DFT results

At the DFT (PBEsol) level, a neutral Sn interstitial (Sn_i) in monoclinic Au1 Sn4 [C2/c, No. 15] (periodic cell with 30 atoms) shows a density of states within about 0.4 eV of the Fermi level of 0.428 states/eV per atom.

At the r²SCAN+rVV10 level, Zn on the Fe site (ZnFe) in tetragonal Fe1 La1 Si1 [P4/nmm, No. 129] (1/8 substitution) shows a substitution energy of 0.1 eV.

At the DFT-LDA level, monoclinic Co1 Fe4 [C2/m, No. 12] (remark: doubtful: it includes the strain energy of another functional's geometry) shows an energy of formation of 0.0 eV per atom.

At the DFT (PBE) level, B on the C site (BC) in tetragonal C1 Si5 [I-4m2, No. 119] (1/5 substitution) (remark: doubtful: it includes the strain energy of another functional's geometry) shows a substitution energy of -0.7 eV.

At the DFT (PBE) level, the (11-20) surface of Al2NP [R3m] (5.2 Å film) shows a surface energy of 0.8 J/m².

At the DFT (PBEsol) level, Hf3TiO8 [I-42m] shows a density of 9.237 g/cm³, a mean distance to the nearest neighbour of 1.970 Å, a lattice constant a of 4.985 Å, a lattice constant c of 10.29 Å and a mean distance from Hf to its 4 nearest neighbours of 2.078 Å.

At the PBE+D3(BJ) level, As on the Se site (AsSe) (next to 3 In) in trigonal ordered In0.5Ga0.5Se0.5Te0.5 [P3m1, No. 156] (1/8 substitution) shows a substitution energy of 1.4 eV.

According to DFT (PBEsol), vacancy-ordered double perovskite Cs2SnCl6 [Fm-3m, No. 225] has a volume of 31 Å³ per atom. Experiment gives it a volume of 30.97 Å³/atom (diffraction).

According to CHGNet 0.3.0 (machine-learned potential), the full-Heusler Co2ZrGa(1 1 0) surface [Fm-3m, No. 225] (8.5 Å thin film) has a surface energy of 1.1 J/m².

According to WC, a neutral missing Ca atom (VCa) in 3R-CaSi2 [R-3m, No. 166] (biaxially strained by -1.2% in the (0001) plane, cell of 48 atoms) has a density of states within about 0.4 eV of the Fermi level of 0.186 states/eV per atom.

According to r2SCAN meta-GGA, the tetragonal ordered Rb0.5Na0.5F(1 1 0) surface [P4/mmm, No. 123] (7.9 Å thin film) has a mean distance to the nearest neighbour of 2.437 Å, a distance between the film's outermost nuclei of 5.672 Å and a shortest distance between two atoms of 2.218 Å.

At the BLYP level, a (100) surface slab of Mo1 Pt1 (film thickness ca. 11 Å, {0001} surface in the underlying hexagonal setting, Ti substitution at the outermost Mo positions) shows a work function of 3.8 eV.

According to vdW-DF-cx, the neutral H interstitial (H_i) in cubic As4 B1 Ga3 [P-43m, No. 215] (periodic cell with 32 atoms) has a computed gap between filled and empty levels of 0.000 eV.

At the PET-OMAD-S+D3(BJ) (machine-learned potential) level, the chalcopyrite ZnSnAs2(1 1 0) surface (8.3 Å thin film) shows a surface energy of 0.9 J/m².

According to HSE06@PBE, the orthorhombic Cd2 Mg1 S3(1 0 0) surface [Pmn21, No. 31] (4.1 Å thin film) has a computed smallest direct gap of 3.500 eV.

According to MACE-MPA-0 (machine-learned potential), the (11-20) surface of CuPt-ordered GaInAs2 [R3m] (6.2 Å film) has a surface energy of 0.5 J/m².